Calculated properties

CdHgSSe [P3m1, trigonal], [112̄0] axis strained uniaxially by -0.75%
functional: DFT (PBE)
lowest ω_opt(Γ) (< 0 if imaginary): 27.60 cm⁻¹

SnGeSiN₄ [Pm, monoclinic], biaxial ε∥ = -2%, (001) plane
functional: PBE+D3(BJ)
calculated minimum direct band gap: 1.573 eV

TaHf₅ [P6̄2m, hexagonal], using the ScHf₅ cell parameters
functional: DFT (PBEsol)
calculated band-gap energy: 0.00 eV

MgZnO₂ [R3m, rhombohedral], biaxial ε∥ = +1.6%, (0001) plane
functional: revTPSS
calculated minimum direct band gap: 1.404 eV
measured: MgZnO2 (alloy, P63mc): band gap = 4.5 eV (film)

spinel ZnIn₂O₄ [Fd3̄m, cubic], [110] axis strained uniaxially by -1%
functional: DFT (PBEsol)
energy relative to the unstrained structure: 0.724 meV per atom
uniaxial stress σ (positive in tension): -1.680 GPa

AuBi₄ [Ccce, orthorhombic], using the AuSn₄ cell parameters
functional: revPBE+D3(BJ)
calculated band-gap energy: 0.00 eV

BaTaInSi₂ [Cmmm, orthorhombic]
functional: PET-OMat-S (machine-learned potential)
V/N: 23.5 Å³/atom

TaVS₅ [Pm, monoclinic], external pressure of 5 GPa
functional: r2SCAN meta-GGA
V/N: 19.4 Å³/atom

AgLiTaNbO₆ [R3, rhombohedral], using the NaLiTaNbO₆ cell parameters
functional: DFT (PBEsol)
average nearest-neighbour interatomic distance: 1.979 Å
average nearest-neighbor distance at the 6-coordinate Ag site: 2.398 Å

Cd₂Hg₂S₃Se [R3m, rhombohedral]
functional: MACE-MPA-0 (machine-learned potential)
shear modulus (VRH average): 14.35 GPa
VRH-averaged elastic modulus E: 39.03 GPa
elastic stiffness coefficient c11: 71.17 GPa
elastic stiffness coefficient c12: 35.96 GPa
elastic stiffness coefficient c13: 31.26 GPa
elastic stiffness coefficient c33: 79.13 GPa

WZ AlAs, [11̄00] axis strained uniaxially by +1.5%
functional: DFT (PBE)
energy relative to the unstrained structure: 1.691 meV per atom
uniaxial stress σ (positive in tension): 1.550 GPa

FeBr₂, sheet
functional: optB88-vdW
spin polarization near the Fermi level: -100 %
largest local spin magnetic moment μ_spin: 3.461 μ_B

YAlN2 [P4/mmm]
functional: DFT (PBE)
reciprocal of the direction-averaged inverse hole effective mass: 0.186 mₑ
shear modulus (VRH average): 131.7 GPa
VRH-averaged elastic modulus E: 315.4 GPa
elastic stiffness coefficient c11: 356.3 GPa
elastic stiffness coefficient c12: 61.44 GPa

Sn₂Pb₂P₂IBr, sheet
functional: HSE06+D3(BJ)
remark: doubtful
VBM depth below vacuum: 5.36 eV

Al2InGa3As6 [P31m], +1.6% biaxial strain in the (0001) plane
functional: PBE+D3(BJ)
me*: 0.03 mₑ

GaS [R3m, rhombohedral]
functional: r²SCAN+D3(BJ)
V/N: 21.4 Å³/atom
measured: GaS (P63/mmc): volume = 21.57 Å³/atom (diffraction)